- ordered LaZnAl2Si0.5Ge0.5 in Amm2: rev-vdW-DF2 atomic volume 20.0 Å³ per atom
- ordered W0.5Mo0.5Co in Cmmm: PBEsol density of states within about 0.2 eV of the Fermi energy 0.639 states/eV per atom, Voigt–Reuss–Hill shear modulus 136.2 GPa, isotropic Young's modulus in the Voigt–Reuss–Hill (VRH) scheme 354.1 GPa, Drude plasma energy ħω_p averaged over directions 6.462 eV, (ρλ)_avg over directions 7.485 10⁻¹⁶ Ω m², Poisson's ratio (Hill) 0.300
- NaCu2PSe2S2 in Fmm2: PET-OMAD-S (machine-learned potential) ΔE_f -0.42 eV per atom
- AgAl5Ti in P4/mmm: MS2 (remark: doubtful: it includes the strain energy of another functional's geometry) ΔE_f -0.12 eV per atom
- GaTaO4 in Pnc2: HSE06 atomic volume 10.6 Å³ per atom
- BBaF2InO3 in P6_3/m: HSE06 calculated bandgap energy 5.54 eV
- GeInSbTe4 in R3m: B3LYP calculated direct gap E_g,dir 1.393 eV
- Zr5Cr in P4/mmm: OFR2 total magnetic moment per atom 0.39 μ_B/atom
- K2InF5 in P4/mmm: LDA ΔE_f -2.80 eV per atom
- P4Te3 in R-3m, 1.5 GPa: HSE06+D3(BJ) calculated bandgap energy 0.00 eV
- ordered V3W0.5Mo0.5 in P4/mmm: PET-OMAD-S (machine-learned potential) bulk modulus K 191 GPa
- KO2Sc in R3m: PET-OMat-S (machine-learned potential) atomic volume 14.1 Å³ per atom
- bromine chloride (BrCl) in Cmcm, (100) biaxial strain, ε_∥ = +1%, ε_⊥ = 0: rVV10 (remark: doubtful: it relaxed to a cell whose proportions differ from the given one's by over 8%) energy relative to the unstrained structure 0.749 meV per atom, mean in-plane stress (negative in compression) 0.443 GPa
- CoSiV in F-43m, +0.8% isotropic strain within the (001) plane: LDA atomic volume 12.6 Å³ per atom [observed: unstrained CoSiV (Pnma): volume = 12.23 Å³/atom (293 K, diffraction)]
- HfPtSi in P-62m: rSCAN (remark: doubtful: it includes the strain energy of another functional's geometry) ΔE_f -1.11 eV per atom
- Rh3Sn in Pm-3m: LDA (remark: without LO-TO splitting) highest phonon wavenumber at q = 0 (without LO–TO splitting) 229 cm-1